RbMnBi (P4/nmm) | LAK | highest spin moment of any atom 4.361 μB [expt.: ordered moment = 4.24 μB (powder, for Mn, 4.2 K, neutron diffraction)]
CeFeSi (No. 129) | r²SCAN+rVV10 | highest spin moment of any atom 0.523 μB
Bi$_{2}$RuFeO$_{6}$ (No. 146) | HSE06 hybrid DFT (remark: doubtful) | highest spin moment of any atom 4.139 μB
Ca$_{2}$CdMn$_{2}$O$_{7}$ (No. 63) | r2SCAN meta-GGA | highest spin moment of any atom 2.880 μB